Simulation summary

CoFe$_{3}$ in P4/mmm; revPBE; density of states within about 0.2 eV of the Fermi level: 0.509 states/eV per atom; mean Fermi velocity: 3.790 10⁵ m/s; spin polarisation near the Fermi level: -16.80 %; largest spin moment on one atom: 2.612 μB
ZrFeBC in P4mm; MACE-MPA-0 (machine-learned potential); shear modulus (Hill average): 50.83 GPa; Young's modulus (Hill average): 140.2 GPa; elastic constant C11: 316.3 GPa; elastic constant C12: 159.9 GPa; elastic constant C13: 115.2 GPa; elastic constant C33: 331.5 GPa
aluminum nitride in P6$_{3}$/mmc; B3LYP; calculated smallest direct gap: 4.300 eV; vs expt.: AlN (F-43m): smallest direct gap = 5.93 eV (film, spectroscopic ellipsometry)
MnFe$_{3}$ in P$\bar{6}$m2; PW91; density of states within about 0.2 eV of the Fermi level: 1.172 states/eV per atom; mean Fermi velocity: 3.244 10⁵ m/s
Mo3Ru6Co in P3m1, -0.75% biaxial strain in the (0001) plane; PET-OMat-S (machine-learned potential); volume: 14.0 Å³/atom
ZrWSn$_{2}$Se$_{4}$S$_{4}$ in C2/m, (100) biaxial strain, ε = +0.75%; MACE-MPA-0 (machine-learned potential); energy relative to the unstrained cell: 0.625 meV/atom; mean in-plane stress, positive in tension: 0.523 GPa
ordered Sn$_{0.1}$Si$_{0.4}$Ge$_{0.5}$ in R3m, (10$\bar{1}$0) biaxial strain, ε = -1.5%; GFN1-xTB (tight binding); density of states within about 0.2 eV of the Fermi level: 0.054 states/eV per atom; energy relative to the unstrained cell: 4.464 meV/atom; mean in-plane stress, positive in tension: -1.971 GPa
ordered W$_{0.5}$Mo$_{0.5}$N in P$\bar{3}$m1, under uniaxial strain of +1.5% in the [1$\bar{1}$00] direction; PBEsol; lattice constant a: 2.862 Å; lattice constant c: 5.673 Å; density: 12.83 g/cm³; mean distance to the nearest neighbour: 2.168 Å; shortest distance from N to its first shell of neighbours: 2.166 Å; longest distance from N to its first shell of neighbours: 2.179 Å
HoFe2Sn2 in I4/mmm; PBEsol; volume: 19.7 Å³/atom
ordered Hf$_{0.5}$Zr$_{0.5}$O$_{2}$ in P$\bar{4}$m2, under uniaxial strain of -1.5% in the [001] direction; PBE; mean transverse strain: 0.153 %
potassium germanium iodide in Pm$\bar{3}$m; PBEsol; calculated smallest direct gap: 0.201 eV
Y2SiGeO7 in Cm, -3% uniaxial strain along [010], other dimensions held; PBEsol; mean electron mass: 0.48 m_e
TiWMoC$_{2}$ in R3m; LDA (remark: doubtful: it includes the strain energy of another functional's geometry); energy of formation: -0.26 eV/atom
Hf3TiAl2C2 in P3m1; PBE; calculated band gap: 0.00 eV
CdZnSe2 in Pmc21; HSE06@PBE; calculated smallest direct gap: 1.623 eV; vs expt.: CdZnSe2 (alloy, F-43m): band gap = 2.1 eV (experimental value quoted from Adachi's 2009 compilation)
ordered Si$_{0.75}$Ge$_{0.25}$O$_{2}$ in Pmmm; PBEsol; calculated band gap: 3.48 eV
K2TlSbBr6 in Fm-3m; PBEsol; volume: 38.9 Å³/atom
GeGaInSe4 in I-4m2; PBE; volume: 24.7 Å³/atom
V$_{4}$CN$_{3}$ in Cmmm; PBE; bulk modulus: 304 GPa
nickel digermanide in Cmce; r2SCAN; longest distance from Ge to its first shell of neighbours: 3.062 Å
K$_{2}$Zn$_{6}$O$_{7}$ in P4$_{2}$/mnm, (100) biaxial strain, ε = +1.5%; PBEsol; volume: 13.2 Å³/atom; vs expt.: unstrained K2Zn6O7 (P42nm): volume = 13.20 Å³/atom (diffraction)
PbCd$_{2}$S$_{2}$Se in P3m1; GW (G0W0 from PBE); calculated smallest direct gap: 2.051 eV
Ta2WPtSi4 in Pm, -0.75% uniaxial strain along [010]; PBE; volume: 15.2 Å³/atom
NaLaHf$_{2}$O$_{6}$ in Amm2; PBE; calculated smallest direct gap: 4.029 eV
ordered Al$_{0.75}$In$_{0.25}$ in Pm$\bar{3}$m, (111) in-plane biaxial strain of +1.5%, no out-of-plane cell relaxation; PBE (remark: doubtful); energy relative to the unstrained cell: 3.659 meV/atom
MoFeP in Pnma; PBE; net moment: 0.00 μB/atom
Ti$_{3}$SiO$_{8}$ in C2/m; HSE06; calculated smallest direct gap: 2.996 eV
GeGa$_{2}$Te$_{4}$ in I$\bar{4}$m2; PET-MAD-S 1.6 (machine-learned potential) (remark: without LO-TO splitting); top optical phonon: 203 cm-1
Zr$_{3}$TaTe$_{8}$ in P2/m; r²SCAN+D3(BJ); volume: 29.6 Å³/atom
α-quartz SiO2 in P3221, +1% biaxial strain in the (0001) plane; BKS (force field) (remark: without LO-TO splitting); top optical phonon: 1228 cm-1; vs expt.: unstrained SiO2 (P3221): highest zone-centre phonon = 1157 cm⁻¹ (1.5 K, infrared reflectivity fit)
lanthanum lutetium oxide in P3m1, (0001) biaxial strain, ε = -0.75%; PBE; calculated band gap: 4.13 eV; vs expt.: LaLuO3 (Pnma): optical gap = 5.6 eV (at an unstated temperature, on a single crystal)
Sn2V2Te5 in P-3m1; rVV10; density of states within about 0.2 eV of the Fermi level: 0.750 states/eV per atom; spin polarisation near the Fermi level: 91.71 %; largest spin moment on one atom: 2.091 μB